crystal	space group	system	method	remark	result	measured
MgCN2	R-3m	at 4 GPa	HSE06@PBE	-	calculated bandgap energy 5.01 eV	-
stannite-type copper zinc tin sulfide	-	-	PET-OMAD-S (machine-learned potential)	-	volume 19.4 Å³/atom	Cu2ZnSnS4 (I-4): volume 20.02 Å³/atom (293 K, diffraction)
Ba2SrLa3Ca6	I4mm	-1.5% biaxial strain in the (110) plane	HISS	-	volume 47.3 Å³/atom	-
ordered In0.2Ga0.8P	No. 160	-2% uniaxial strain along [0001]	r2SCAN	-	length of lattice vector a 3.932 Å; c-axis lattice parameter 47.19 Å; mass density 4.325 g/cm^3; average distance from each atom to its closest neighbor 2.352 Å; shortest bond length from Ga to its first coordination sphere 2.324 Å; distance from gallium to the furthest atom in its first coordination sphere 2.384 Å	-
Bi2SnZn	No. 122	+1.5% uniaxial strain along [001]	LDA	-	calculated bandgap energy 0.00 eV	-
Cd5OTe4	No. 119	-	PBEsol	-	ΘD (elastic) 148.9 K	-
ScPtAgIn	F-43m	-	optB88-vdW	-	average DOS within approximately ±0.2 eV of the Fermi level 0.549 states/eV per atom; avg. Fermi velocity vF 5.482 10⁵ m/s	-
CuLaSr2	No. 99	-	r²SCAN+SOC	-	ΔHf 0.03 eV/atom	-
Sn2CoY	No. 63	-	PBEsol	-	bulk modulus B0 98 GPa	-
InPdPtSc	No. 216	-	PBEsol+DMFT	-	maximum dynamically screened moment of a d shell in the paramagnetic state 0.019 Bohr magnetons; maximum equal-time d-shell moment 0.697 Bohr magnetons; quasiparticle mass enhancement 1.006	-
MoNb5	No. 65	-	TM	-	volume 17.4 Å³/atom	-
Hf2ScLu3C4	No. 5	-	PET-MAD-S 1.6 (machine-learned potential)	-	ΔHf -0.67 eV/atom	-
Ga3B2As5	No. 160	-	LDA	-	ΔHf -0.02 eV/atom	-
V3B4	No. 71	-1% uniaxial strain along [100]	r2SCAN	without LO-TO splitting	highest phonon wavenumber at q = 0 (without LO–TO splitting) 914 cm^-1	-
Ba2AgCu	R3m	-2% biaxial strain in the (11-20) plane	LDA	-	average DOS within approximately ±0.2 eV of the Fermi level 0.531 states/eV per atom; avg. Fermi velocity vF 4.436 10⁵ m/s; strain energy per atom 3.339 meV per atom; mean biaxial stress (tension positive) -0.778 GPa	-
CuNb4	No. 69	-	PBEsol	-	ΘD (elastic) 330.6 K	-
SnSrS2	No. 11	-	r2SCAN	doubtful	static k value 32.0	-
uzonite (tetraarsenic pentasulfide)	-	at 4 GPa	r²SCAN+D3(BJ)	-	length of lattice vector a 6.798 Å; unit-cell edge length b 7.599 Å; c-axis lattice parameter 7.662 Å; mass density 3.934 g/cm^3; average distance from each atom to its closest neighbor 2.244 Å; shortest bond length from As to its first coordination sphere 2.235 Å	As4S5 (P21/m): a = 7.973, b = 8.096, c = 7.148 Å (single crystal, single-crystal X-ray diffraction, on the paper's own axes); As4S5 (uzonite, P21/m) at ambient pressure: density 3.41 g/cm³ (from X-ray cell)
InFeZr2	No. 123	-	PET-OMat-S (machine-learned potential)	-	bulk modulus B0 104 GPa	-
PbGe4SSe4	No. 160	-	PET-OMat-S (machine-learned potential)	-	ΔHf -0.28 eV/atom	-
Fe2Co	P-3m1	-	r2SCAN	-	length of lattice vector a 4.009 Å; c-axis lattice parameter 4.924 Å; mass density 8.268 g/cm^3; average distance from each atom to its closest neighbor 2.455 Å; shortest bond length from Fe to its first coordination sphere 2.454 Å; distance from iron to the furthest atom in its first coordination sphere 2.464 Å	-
ordered AuGaSe1.5Te0.5	No. 160	on the lattice of Tl2Ga2Se3Te	rVV10	-	average DOS within approximately ±0.2 eV of the Fermi level 0.423 states/eV per atom	-
LiCuHgPbTe4	I-4	-	PBEsol	-	ΔHf -0.22 eV/atom	-
PbBaS2	No. 6	-	PBEsol	-	CBM effective mass 0.29 m₀	-